At the PBE0 level, hexagonal BiK₃ in P6₃/mmc, #194 (lattice fixed to that of K₃Sb) shows a calculated electronic band gap of 1.2 eV.
According to DFT-PBEsol, In3La in P4/mmm (on the lattice of Li3La) (remark: doubtful) has an average DOS within approximately ±0.2 eV of the Fermi level of 0.668 states/eV per atom and a Fermi-surface average of vF of 5.271 10⁵ m/s.
According to DFT (r2SCAN), As₂In₃P in P3m1, #156 (remark: doubtful: it includes the strain energy of another functional's geometry) has a formation energy of -0.4 eV per atom.
At the DFT-PBEsol level, B₂FeMo₂ in P4/mbm, #127 shows a total magnetic moment per atom of 0.3 Bohr magnetons per atom.
Experimentally, CSi (3C (zinc blende), F-43m) has a highest zone-centre phonon of 797.5 cm⁻¹ (292 K, FTIR reflectance). According to DFT (r2SCAN), 2H-CSi (remark: without LO-TO splitting) has a highest phonon wavenumber at q = 0 (without LO–TO splitting) of 847 cm-1.
According to r2SCAN+D3(BJ), CdO₂Sn in P4mm, #99 has a lattice constant a of 3.886 Å, a unit-cell parameter c of 4.422 Å, a calculated density of 6.543 g/cm3 and an average distance from each atom to its closest neighbor of 2.185 Å.
According to DFT-PBEsol, a freestanding sheet of In₂Te₃ has an average DOS within approximately ±0.2 eV of the Fermi level of 0.398 states/eV per atom.
According to DFT-PBE, B2 HfPt in Pm3̄m, #221 (remark: doubtful) has a Fermi-surface average of vF of 6.324 10⁵ m/s.
According to DFT (r2SCAN), CHf₆N₅ in C2/m, #12 (uniaxial strain ∥ [100]: -0.8%) has an average volume per atom of 12 A^3/atom.
At the r2SCAN+D3(BJ)-ATM level, CaO₆SrTi₂ in I4̄2m, #121 shows an average volume per atom of 11 A^3/atom.
Experiment gives Hf (P63/mmc) a density of 13.31 g/cm³ (hcp) and a = 3.19 Å (experimental value quoted from Kittel and Donohue). At the DFT-PBEsol level, alpha-Hf shows a calculated density of 13.69 g/cm3, an average distance from each atom to its closest neighbor of 3.096 Å, a lattice constant a of 3.162 Å, a unit-cell parameter c of 5.001 Å and a ⟨d⟩ from the Hf site to its 12 NNs of 3.129 Å.
According to DFT-PBEsol, Cs₂NiO₂ in I4/mmm, #139 (under biaxial strain of -1.6% in the (001) plane) has an out-of-plane strain ε⊥ for the (001) orientation of 1.214 %.